Simulation summary

niobium diarsenide in #12, initial structure: C2/m; PET-OMat-S (machine-learned potential); cell volume per atom: 19 Å^3/atom; vs experimental value: volume 18.01 Å³/atom (295 K, diffraction)
SnWO5 in #9; SevenNet-l3i5 (machine-learned potential); cell volume per atom: 13 Å^3/atom
α-sodium disulfide in #189, pressure: 2 GPa; GGA-PBE; cell volume per atom: 21 Å^3/atom; vs experimental value: NaS (R-3m) at ambient pressure: volume 26.23 Å³/atom (diffraction)
silicon carbide in #166; GGA-PBE; cell volume per atom: 11 Å^3/atom; vs experimental value: SiC (24-layer polytype, R3m): volume 10.37 Å³/atom (diffraction)
SnGe2SiO8 in #65; MACE-MPA-0 (machine-learned potential); cell volume per atom: 10 Å^3/atom
Ni3Cu3Sn2 in #166, pressure: 5 GPa; GGA-PBE; cell volume per atom: 13 Å^3/atom
ferroelectric lithium tantalate, +1.5% uniaxial strain parallel to [11-20]; GGA-PBEsol; cell volume per atom: 11 Å^3/atom; vs experimental value: unstrained LiTaO3 (R3c): volume 10.57 Å³/atom (293 K, diffraction)
W2Mo2SeS7 in Cm, +1% biaxial strain in the (100) plane; PET-OMat-S+D3(BJ) (machine-learned potential); cell volume per atom: 18 Å^3/atom
ordered Ga0.5Al0.5As in #1, Cm ordered phase; GFN1-xTB (tight binding); cell volume per atom: 23 Å^3/atom
Na2Au4CdS4 in #72; GGA-PBE; cell volume per atom: 23 Å^3/atom
β-molybdenum digermanide, -1% isotropic strain within the (001) plane; GGA-PBEsol; cell volume per atom: 15 Å^3/atom; vs experimental value: unstrained MoGe2 (Pnma): volume 15.65 Å³/atom (diffraction)
tantalum mononitride in #194; AM05; cell volume per atom: 11 Å^3/atom; vs experimental value: volume 9.89 Å³/atom (diffraction)
MoSSe in #164; GFN1-xTB (tight binding) (remark: doubtful: it relaxed to a cell whose proportions differ from the given one's by over 8%); cell volume per atom: 19 Å^3/atom
Zn3CdSn2O8 in Pm, -2.4% uniaxial strain along [001]; GGA-PBEsol; cell volume per atom: 12 Å^3/atom
HfSi2N4 in #9, pressure: 4 GPa; GGA-PBEsol; cell volume per atom: 10 Å^3/atom
Mn2FeCoNi12 in #47; GGA-PBEsol; cell volume per atom: 11 Å^3/atom
nickel(II) oxide in #129; rev-vdW-DF2; cell volume per atom: 10 Å^3/atom; vs experimental value: NiO (Fm-3m): volume 9.12 Å³/atom (diffraction)
CdSnSe2 in #187, pressure: 1.5 GPa; DFT-LDA; cell volume per atom: 30 Å^3/atom
IrPt2Ni5Si8 in Pm, -2.4% biaxial strain in the (001) plane; PET-MAD-S 1.6 (machine-learned potential); cell volume per atom: 13 Å^3/atom
Mn2V4Si3Ge2 in #72; GGA-PBE; cell volume per atom: 13 Å^3/atom
Nb3NiZn in #107; PET-OMAD-S (machine-learned potential); cell volume per atom: 15 Å^3/atom
B2 NiAl in Pm-3m; GGA-PBE; cell volume per atom: 12 Å^3/atom; vs experimental value: volume 11.96 Å³/atom (diffraction)
Sr2HfTiO6 in #87; SevenNet-0 (machine-learned potential); cell volume per atom: 13 Å^3/atom
magnesium germanium nitride in #166; r²SCAN; cell volume per atom: 9 Å^3/atom